Cd3SiO5 (space group R3m)
functional: HSE06 hybrid DFT
calculated least direct gap: 3.15 eV
density: 4.77 g/cm³
energy above competing phases: 85 meV/atom

lead dibromide (space group #166)
functional: HSE06 hybrid DFT
calculated least direct gap: 3.40 eV
experiment: PbBr2 (Pnma): band gap 4.1 eV (8 K, two-photon excitation spectroscopy)

BiGaO3 (space group #63)
functional: HSE06 hybrid DFT
calculated least direct gap: 3.63 eV
density: 8.00 g/cm³
energy above competing phases: 365 meV/atom

PtGeS (space group #29)
functional: HSE06 hybrid DFT
calculated least direct gap: 1.96 eV

Rb2LiPO4 (space group #36)
functional: HSE06 hybrid DFT
calculated least direct gap: 6.38 eV

RaTeCl6 (space group #166)
functional: r2SCAN+rVV10
calculated least direct gap: 2.46 eV

silver(I) nitrite (space group #44)
functional: HSE06+D3
calculated least direct gap: 3.69 eV
density: 4.54 g/cm³
energy above competing phases: 133 meV/atom
experiment: density 4.453 g/cm³ (orthorhombic, 299 K)

V3SbS6 (space group #8)
functional: HSE06 hybrid DFT
calculated least direct gap: 0.85 eV

triclinic CaGe2O5
functional: HSE06 hybrid DFT
calculated least direct gap: 4.66 eV

scheelite-type sodium metaperiodate
functional: HSE06 hybrid DFT
calculated least direct gap: 3.69 eV

barium hydroxide iodide (space group #198)
functional: r2SCAN meta-GGA
calculated least direct gap: 4.99 eV

Ga4P4Se3S13 (space group #1)
functional: HSE06+D3
calculated least direct gap: 2.95 eV
density: 3.22 g/cm³

CsPbCl3 (space group R-3c)
functional: HSE06 hybrid DFT
calculated least direct gap: 2.92 eV

MgCdS2 (space group P3m1)
functional: HSE06 hybrid DFT
calculated least direct gap: 3.02 eV
density: 3.46 g/cm³
energy above competing phases: 12 meV/atom

Rb2BiInBr6 (space group #87)
functional: HSE06 hybrid DFT
calculated least direct gap: 1.28 eV

potassium hexafluorovanadate(V) (space group #148)
functional: HSE06 hybrid DFT
calculated least direct gap: 5.07 eV